monoclinic MoW4Ge3Si7 (Cm, #8) | PET-OMat-S (machine-learned potential) (remark: without LO-TO splitting) | highest optical phonon frequency at Γ 399 cm⁻¹
hexagonal TiSi (P63/mmc, #194) | DFT (PBEsol) | enthalpy of formation -0.06 eV atom⁻¹ [lab value: TiSi (Pnma): formation enthalpy = -143 kJ/mol (mass spectrometry)]
ScInAlN3 (P3m1), -1.5% uniaxial strain along [1-100] | PET-OMAD-S (machine-learned potential) | total energy per atom referenced to zero strain 2.560 meV per atom | axial stress under uniaxial loading (tensile positive) -5.161 GPa
B2NAs (C2/m), -3% biaxial strain in the (001) plane, other dimensions held | rVV10 | DOS within ~0.2 eV of E_F 0.113 states/eV per atom | total energy per atom referenced to zero strain 17.97 meV per atom | half-trace of the in-plane stress tensor (compression negative) -8.883 GPa
monoclinic WTiRu2O8 (P2/m, #10) | PET-MAD-S 1.6 (machine-learned potential) (remark: without LO-TO splitting) | highest optical phonon frequency at Γ 732 cm⁻¹
trigonal Hf3Zr3Al6C10 (P3m1, #156), (11-20) biaxial strain, ε = +1.5% | DFT (PBE) | DOS within ~0.4 eV of E_F 0.093 states/eV per atom | total energy per atom referenced to zero strain 7.076 meV per atom | half-trace of the in-plane stress tensor (compression negative) 6.174 GPa
rock salt GeS | DFT (PBEsol) | cell volume per atom 19.0 A^3/atom [lab value: GeS (Pnma): volume = 20.48 Å³/atom (diffraction)]
NiGaZn2 (P4/mmm) | PET-OMat-S (machine-learned potential) | elastic tensor component C11 133.3 GPa | elastic tensor component C12 41.76 GPa | elastic tensor component C13 51.00 GPa | elastic tensor component C33 90.24 GPa | elastic tensor component C44 -18.67 GPa